Computed values

Calculations on GaInSb2 [P3m1, no. 156] with PET-OMAD-S (machine-learned potential) yield a formation energy per atom of -0.1 eV atom⁻¹.
Calculations on Ta5Ti3C4 [P3m1, no. 156] (ε_[0001] = -1%, uniaxial) with DFT-PBEsol yield an energy relative to the unstrained structure of 1.666 meV atom⁻¹ and an applied uniaxial stress (σ > 0 for tension) of -3.683 GPa.
With DFT-PBE, we obtain for LuScO3 [P3m1, no. 156] (remark: without LO-TO splitting) a highest Γ-point phonon frequency of 536 cm⁻¹.
With EAM (force field), we obtain for Mo2Al3 [Fmmm, no. 69] (remark: doubtful: it relaxed to a cell whose proportions differ from the given one's by over 8%; without LO-TO splitting) a highest Γ-point phonon frequency of 267 cm⁻¹.
With DFT-PBE, we obtain for a two-dimensional (2D) nanosheet of GaAlIn4Te6 (remark: doubtful) a CBM depth below vacuum of 3.8 eV.
Calculations on bismuth oxide [Fd-3m, no. 227] with r2SCAN+D3(BJ) yield an average electron effective mass of 0.53 m0.
With PW91, we obtain for MgNiO2 [R-3m] (+1.2% biaxial strain in the (0001) plane) a magnetization M of 0.0 μB per atom.
With PET-OMat-S (machine-learned potential), we obtain for TaRuCo2 [P4/mmm] a modulus of rigidity (Hill average) of 118.6 GPa, a Young's modulus (Voigt–Reuss–Hill average) of 304.6 GPa, a second-order elastic constant C11 of 336.6 GPa, a second-order elastic constant C12 of 218.4 GPa, a second-order elastic constant C13 of 169.3 GPa and a second-order elastic constant C33 of 340.7 GPa.
With DFT-PBEsol, we obtain for InAu3Ge4 [P-3m1, no. 164] an average volume per atom of 21 Å^3/atom.
Calculations on AlMn2ErAs [I4mm, no. 107] with SevenNet-0 (machine-learned potential) yield a formation energy per atom of -0.5 eV atom⁻¹.
With PET-MAD-S 1.6 (machine-learned potential), we obtain for AuLuPF [R3m, no. 160] a modulus of rigidity (Hill average) of 46.84 GPa, a Young's modulus (Voigt–Reuss–Hill average) of 127.4 GPa, a second-order elastic constant C11 of 269.1 GPa, a second-order elastic constant C12 of 178.9 GPa, a second-order elastic constant C13 of 68.46 GPa and a second-order elastic constant C33 of 229.6 GPa.
Calculations on indium suboxide [Pn-3m, no. 224] with DFT-PBEsol yield an average volume per atom of 21 Å^3/atom.
With DFT-PBE, we obtain for α-Si3N4 [P31c] (+2.4% uniaxial strain along [11-20], other dimensions held) an applied uniaxial stress (σ > 0 for tension) of 9.020 GPa.
With PBE+D4, we obtain for Cs2RbAgF6 [Fm-3m] a formation energy per atom of -2.1 eV atom⁻¹.
Calculations on TaZnNdSrO6 [F-43m, no. 216] with DFT-PBE (remark: not the ground state) yield a largest on-site spin moment of 2.980 μB.
Calculations on aluminum nitride ((10-10) in-plane biaxial strain of -0.8%) with hybrid DFT (HSE06) yield a calculated Eg (direct) of 5.619 eV. As measured, unstrained AlN (2H, P63mc) has a band gap of 6.2 eV (300 K).
With DFT-PBE, we obtain for Pd2CoTi3Ge3 [Amm2, no. 38] (ε_[001] = -2%, uniaxial) an average volume per atom of 15 Å^3/atom.
Calculations on Cr3Fe3Ga2 [Amm2] with DFT-PBEsol yield a N(E) within ~0.2 eV of EF of 0.931 states/eV per atom, a spin polarization near EF of 27.42 % and a largest on-site spin moment of 1.848 μB.
Calculations on tantalum diarsenide [P6222, no. 180] with DFT-PBEsol (remark: without LO-TO splitting) yield a highest Γ-point phonon frequency of 208 cm⁻¹. When TaAs2 (C2/m) is measured, the highest zone-centre phonon is 286 cm⁻¹ (by Raman scattering, on a single crystal).
Calculations on ScLuAl2S6 [P21/c] with SCAN yield an average volume per atom of 20 Å^3/atom.
With PW91, we obtain for IrLaSi3 [I4mm, no. 107] an average volume per atom of 18 Å^3/atom. When IrLaSi3 (I4mm) is measured, the volume is 17.99 Å³/atom (diffraction).
With SevenNet-0 (machine-learned potential), we obtain for NbY3O7 [Cmmm, no. 65] a modulus of rigidity (Hill average) of 73.57 GPa, a Young's modulus (Voigt–Reuss–Hill average) of 189.7 GPa, a Poisson's ratio (Voigt–Reuss–Hill average) of 0.289, a polycrystalline P-wave velocity of 6.964 km s⁻¹, an isotropic aggregate VS of 3.792 km s⁻¹ and a Debye temperature (elastic) of 523.6 K. Measurements on NbY3O7 (Fm-3m) find a Young's modulus of 236 GPa.
Calculations on MoWN [R3m, no. 160] (at 3 GPa) with DFT-PBEsol yield an average volume per atom of 12 Å^3/atom.
Calculations on HgCs2Te2 [Pbam, no. 55] (lattice fixed to that of Cs2HgSe2) with DFT-PBEsol (remark: without LO-TO splitting) yield a highest Γ-point phonon frequency of 216 cm⁻¹.